Calculated properties

formula; symmetry; case; theory; remark; result; experiment
rhombohedral Al4Pt2V; R-3m; -; optB88-vdW; not the ground state; "density of electronic states g(E) within roughly 0.4 eV on either side of the Fermi level 0.493 states/eV per atom; maximum spin magnetic moment on a single atom 1.976 μB"; -
triclinic MoS6V2; P-1; -; r2SCAN+rVV10; -; net spin moment 0.18 μB per atom; -
monoclinic CuS3Sn; P21/m; -; vdW-DF-C09; -; density of electronic states g(E) within roughly 0.2 eV on either side of the Fermi level 0.320 states/eV per atom; -
tetragonal Hg3S2Se; P-4m2; -; B3LYP; -; calculated Eg 0.36 eV; -
orthorhombic BaNO2Ta; Imma; -; BLYP; -; calculated Eg 0.44 eV; BaNO2Ta (alloy, Pm-3m): band gap = 1.87 eV (diffuse reflectance)
orthorhombic Mn3Sn2; Pnma; ε_biax = -2.25% in the (001) plane, all other strains zero; HSE12; -; calculated Eg 0.00 eV; -
monoclinic Co4Cu5Ni; P2/m; -; PET-OMat-S (machine-learned potential); -; "Voigt–Reuss–Hill shear modulus 56.81 GPa; VRH Young's modulus 153.4 GPa; isotropic Poisson ratio (VRH) 0.350; longitudinal sound velocity vl (polycrystalline) 5.245 km s⁻¹; vt (polycrystal) 2.520 km s⁻¹; θD from elastic constants 375.2 K"; -
trigonal CoCrO6Tl; P312; -; SevenNet-0 (machine-learned potential); -; "Voigt–Reuss–Hill shear modulus 18.81 GPa; VRH Young's modulus 53.10 GPa; elastic stiffness coefficient c11 151.8 GPa; elastic stiffness coefficient c12 117.4 GPa; elastic stiffness coefficient c13 65.03 GPa; elastic stiffness coefficient c33 123.9 GPa"; -
cubic Mg2FeH6 (magnesium iron hexahydride); Fm-3m; -; PBEsol; -; calculated Eg 1.77 eV; -
α-gallia; R-3c; -; SCAN; doubtful: it includes the strain energy of another functional's geometry; enthalpy of formation -2.09 eV atom⁻¹; Ga2O3 (β, monoclinic, C2/m): formation enthalpy = -1089.1 kJ/mol
monoclinic Mg2O3Ta; C2/m; -; PBEsol; doubtful: it relaxed to a cell whose proportions differ from the given one's by over 8%; mean atomic volume 9.9 Å³ per atom; -
cubic AlLa2MnSe6; Fm-3m; -; PET-OMat-S (machine-learned potential); without LO-TO splitting; highest optical phonon frequency at Γ 287 cm-1; -